According to HSE06, the neutral barium vacancy (V_Ba) (18-fold site) in Ba3Ag8Ga3 (space group P-1, no. 2) (vs. pure elements, 28 atoms/cell) (remark: doubtful: it includes the strain energy of another functional's geometry) has an energy of formation of 1.9 eV.
At the WC level, silver incorporated on the molybdenum sublattice (Ag_Mo) (site 1 of 2) in δ-molybdenum mononitride (space group P63mc, no. 186) (sublattice concentration 1/16) (remark: doubtful: it includes the strain energy of another functional's geometry) shows an energy of substitution of 4.5 eV.
According to r2SCAN, HfAg8 (space group I4/mmm, no. 139) has a volume per atom of 18 Å^3/atom.
At the HSE06 level, Ag3TaSe2Te2 (space group Cmm2, no. 35) shows a calculated largest eigenvalue gap in the neighborhood of the Fermi level of 2.062 eV and a calculated energy separation between the highest filled and lowest empty states of 2.062 eV.
According to HSE06, Y3Ni2Si2(100) surface (space group Immm, no. 71) (film thickness 10.0 Å) (remark: doubtful: it includes the strain energy of another functional's geometry) has a surface energy of 1.6 J/m^2.
At the r²SCAN+D3(BJ) level, arsenic incorporated on the sulfur sublattice (As_S) (site 5 of 5) in Sn4S5SeTe2 (space group Pm, no. 6) (sublattice concentration 1/10) shows a lattice constant a of 6.529 angstrom, a lattice constant b of 3.772 angstrom, a unit-cell edge length c of 12.57 angstrom, an average distance from the dopant site to its 3 nearest neighbors of 2.651 angstrom and a ΔV/V (per-atom volumes) of 0.618 %.
According to PBEsol, the neutral sulfur vacancy (V_S) (site 4 of 4) in a sheet of Hf3PtS8 (supercell of 36 atoms) (remark: doubtful) has an ionisation energy of 6.1 eV.
According to MS-PBEl, Pd substituting for Au (next to 10 Au and 2 Cr) in CrAu8 (space group I4/mmm) (1 in 24) has a density of states N(E) averaged over approximately E_F ± 0.4 eV of 0.380 states/eV per atom, a near-E_F spin polarization of 18.67 % and a highest spin magnetic moment among all atomic sites of 3.835 Bohr magnetons.
According to PBEsol+DMFT, chlorine incorporated on the oxygen sublattice (Cl_O) (next to 4 Sr) in Sr2Ru2O7 (space group I41/amd, no. 141) (sublattice concentration 1/28) has a highest long-lived on-site d-electron moment in the paramagnetic (PM) phase of 1.969 Bohr magnetons and a max. d-shell μ_inst of 2.417 Bohr magnetons.
According to LDA, Ti6Pb2O (space group P-3m1, no. 164) has a density of states N(E) averaged over approximately E_F ± 0.2 eV of 1.027 states/eV per atom.
According to PBEsol, Ag2BiSbF8 (space group I4/mmm, no. 139) (remark: doubtful: the cell and its end members may not have kept one structure) has a mixing enthalpy with respect to P4/mmm AgBiF4 and P4/mmm AgSbF4 of -0.221 meV per atom.
According to r2SCAN, Sc3PtGa5 (space group P-62m, no. 189) has a lattice constant a of 6.646 angstrom, a unit-cell edge length c of 4.094 angstrom, a mass density of 7.196 g/cm^3, a mean nearest-neighbour distance of 2.640 angstrom and a smallest interatomic separation of 2.551 angstrom.
At the r2SCAN level, lead incorporated on the magnesium sublattice (Pb_Mg) in cubic magnesium peroxide (sublattice concentration 1/16) shows an energy of substitution of 5.4 eV.
According to CAM-B3LYP, Al3In2As2Sb3 (space group Cm, no. 8) (remark: doubtful: it includes the strain energy of another functional's geometry) has a mixing enthalpy with respect to Cm In5As2Sb3 and Cm Al5As2Sb3 of 22.84 meV per atom.
At the PBEsol level, the neutral arsenic vacancy (V_As) in AlB4N4As (space group I-4m2, no. 119) (supercell of 50 atoms) shows a density of states N(E) averaged over approximately E_F ± 0.4 eV of 0.091 states/eV per atom.
At the GAM level, BaBi3 (space group C2/m, no. 12) (remark: doubtful: it includes the strain energy of another functional's geometry) shows a formation energy of -0.3 eV atom⁻¹.
According to WC, Ni4ZnAl(100) surface (space group C2/m, no. 12) (film thickness 15.3 Å) has a density of states N(E) averaged over approximately E_F ± 0.2 eV of 0.928 states/eV per atom.
According to HSE06, Pb4SnSe5(100) surface (space group C2/m, no. 12) (film thickness 12.4 Å) has a conduction band minimum below the vacuum level of 3.6 eV.
At the PBEsol level, MnO (manganese(II) oxide) (space group R-3m, no. 166) (biaxially strained by -3.6% in the (0001) plane) (remark: doubtful) shows a calculated largest eigenvalue gap in the neighborhood of the Fermi level of 0.887 eV and a calculated energy separation between the highest filled and lowest empty states of 0.887 eV. Experiment gives unstrained MnO (Fm-3m) a band gap of 3.6 eV.
According to LDA, a neutral Al vacancy (site 1 of 2) in Mo12IrNiAl2 (space group Pmm2) (32-atom cell) (remark: doubtful: the average over energy may be far from the value at the Fermi level itself, and can even change the other way) has a density of states N(E) averaged over approximately E_F ± 0.4 eV of 0.884 states/eV per atom.
At the PBEsol level, MgTi4N5 (space group Immm) shows a Debye temperature derived from elastic moduli of 979.4 K.
At the MACE-MPA-0 (machine-learned potential) level, a neutral interstitial hydrogen atom (H_i) in delafossite YbAgO2 (vs. pure elements, 28 atoms/cell) shows an energy of formation of -2.4 eV.
According to PBEsol, an isolated sheet of GaSe (gallium selenide) has a calculated largest eigenvalue gap in the neighborhood of the Fermi level of 1.874 eV and a calculated energy separation between the highest filled and lowest empty states of 1.874 eV.
At the optPBE-vdW level, the neutral gold vacancy (V_Au) in AuCu2In (space group I-4m2, no. 119) (supercell of 36 atoms) shows a density of states N(E) averaged over approximately E_F ± 0.4 eV of 0.302 states/eV per atom.
At the PET-MAD-S 1.6 (machine-learned potential) level, titanium incorporated on the zirconium sublattice (Ti_Zr) in Hf4ZrC4N (space group R3m, no. 160) (sublattice concentration 1/4) shows an energy of substitution of 0.3 eV.
At the r²SCAN+SOC level, HfTa2Al2(100) surface (space group P4/mbm, no. 127) (film thickness 10.7 Å) (remark: doubtful: it includes the strain energy of another functional's geometry) shows a surface energy of 2.7 J/m^2.
At the HSE06 level, Zr substituting for Zn in spinel ZnGa2O4 (space group Fd-3m) (1 in 8) shows a calculated largest eigenvalue gap in the neighborhood of the Fermi level of 3.877 eV and a calculated energy separation between the highest filled and lowest empty states of 0.000 eV.
According to PET-OMat-S (machine-learned potential), iron incorporated on the palladium sublattice (Fe_Pd) (site 1 of 4) in MnPd9Ag2 (space group P4/mmm, no. 123) (sublattice concentration 1/18) has an energy of substitution of 0.0 eV.
According to r²SCAN+rVV10, germanium incorporated on the aluminum sublattice (Ge_Al) in Sc2Cu4Ga3Al (space group P-4m2, no. 115) (sublattice concentration 1/4) has a density of states N(E) averaged over approximately E_F ± 0.4 eV of 0.457 states/eV per atom.
According to PBEsol, Na2Fe2OSe2 (space group I4/mmm, no. 139) has a lattice constant a of 4.004 angstrom, a unit-cell edge length c of 14.69 angstrom, a mass density of 4.678 g/cm^3, a mean nearest-neighbour distance of 2.349 angstrom and a smallest interatomic separation of 2.002 angstrom. Experiment gives it a = 4.107, c = 14.641 Å (300 K, powder X-ray diffraction).
At the HSE06 level, Ba2Ag2S2Se (space group C2/m, no. 12) shows a lattice constant a of 15.07 angstrom, a lattice constant b of 4.454 angstrom, a unit-cell edge length c of 6.308 angstrom, a mass density of 5.175 g/cm^3, a mean nearest-neighbour distance of 2.730 angstrom and a conventional unit cell angle β of 106.3 degrees.
According to r²SCAN+D3(BJ)-ATM, molybdenum incorporated on the niobium sublattice (Mo_Nb) in KNaLaNbO5 (space group P4/nmm, no. 129) (sublattice concentration 1/4) has an energy of substitution of 3.1 eV.